First-principles data

GeSi4C (Imm2); r2SCAN+D3(BJ); calculated bandgap: 0.0 eV
ordered W0.25Mo0.75S2 (Cm, no. 8), uniaxially strained by +2% along [010]; PET-OMAD-S+D3(BJ) (machine-learned potential); total energy per atom referenced to zero strain: 4.406 meV atom⁻¹; σ (uniaxial, tension positive): 4.353 GPa
WGeSi (Cm); SevenNet-l3i5 (machine-learned potential); cell volume per atom: 15 Å^3/atom
Ca2MgH4Sb2O10 (P-1, no. 2); MACE-MPA-0 (machine-learned potential) (remark: without LO-TO splitting); highest phonon wavenumber at q = 0 (without LO–TO splitting): 3313 cm^-1
cobalt nickel rhodium sulfide (CoNiRh4S8) (F-43m, no. 216); MACE-MPA-0 (machine-learned potential); B0: 103 GPa
praseodymium nitride (PrN2) (Fm-3m, no. 225), at 6 GPa; PBE; average DOS within approximately ±0.2 eV of the Fermi level: 1.391 states/eV per atom
hexagonal cadmium telluride; PBEsol; CBM effective mass: 0.06 m_e; vs measured: CdTe (F-43m): electron mass = 0.11 m_e (density-of-states)
ordered Mg0.5Zn0.5O (Cm, no. 8), +1.5% equibiaxial strain in (001); PBEsol; min. optical phonon freq. at Γ (imag. as negative): 108.1 cm^-1; mean high-frequency relative permittivity: 3.771; long-wavelength index of refraction (isotropic average): 1.942
lanthanum hexaboride (Pm-3m, no. 221), -1.5% equibiaxial strain in (001); PBEsol; cell volume per atom: 10 Å^3/atom; vs measured: unstrained LaB6 (Pm-3m): volume = 10.26 Å³/atom (diffraction)
SnPbGeSi (Pmm2); SCAN; average DOS within approximately ±0.4 eV of the Fermi level: 0.080 states/eV per atom
rock-salt tantalum monocarbide; r2SCAN; cell volume per atom: 11 Å^3/atom; vs measured: volume = 11.04 Å³/atom (diffraction)
strontium bismuth tantalum oxide (Sr2BiTaO6) (R-3, no. 148), +2% equibiaxial strain in (0001); LDA; calculated minimum direct band gap: 2.164 eV